Computed values

## CuGeSc (P-62m, #189)
r2SCAN results
remark: doubtful
phonon-limited resistivity at 300 K: 39.1 μΩ cm

## GdIr2Si2 (I4/mmm), +2% biaxial strain in the (001) plane, other dimensions held
PBEsol results
mean distance to the nearest neighbour: 2.567 Å
shortest distance from Si to its first shell of neighbours: 2.417 Å
longest distance from Si to its first shell of neighbours: 2.460 Å

## As<sub>3</sub>HgMgPPb<sub>2</sub> (P1, #1)
PBEsol results
shear modulus (Hill average): 18.62 GPa
Young's modulus (Hill average): 49.53 GPa
Poisson's ratio (Hill average): 0.330
longitudinal speed of sound in a polycrystal: 3.357 km/s
transverse speed of sound in a polycrystal: 1.690 km/s
elastic Debye temperature: 184.7 K

## B2 RuZr (Pm-3m, #221)
HISS results
volume: 17.1 Å³/atom
measured: volume 17.16 Å³/atom (diffraction)

## AlBGaInSb<sub>4</sub> (Pm, #6)
r2SCAN results
volume: 27.7 Å³/atom

## Al<sub>2</sub>InN<sub>3</sub> (P-3m1, #164), +1.6% uniaxial strain along [11-20]
HSE12 results
theoretical band gap: 4.07 eV

## BaSrPtBr (P21/m), on the lattice of BaSrPtI
HSE06 results
density of states within about 0.2 eV of the Fermi level: 0.298 states/eV per atom

## Al<sub>2</sub>KRbS<sub>4</sub> (Pm, #6)
GW (G0W0@HSE06) results
theoretical band gap: 5.36 eV

## Co<sub>2</sub>GaY<sub>3</sub> (P4/mmm, #123), -0.75% biaxial strain in the (001) plane
HLE17 results
theoretical band gap: 0.00 eV

## HfTiW (Imma, #74)
r2SCAN results
remark: doubtful
phonon-limited resistivity at 300 K: 106.2 μΩ cm

## CsLi<sub>2</sub>P (R-3m, #166)
PBEsol results
volume: 24.6 Å³/atom

## Sc2Si4O11 (P-1), on the lattice of Al2Si4O11
sX-LDA results
theoretical band gap: 5.80 eV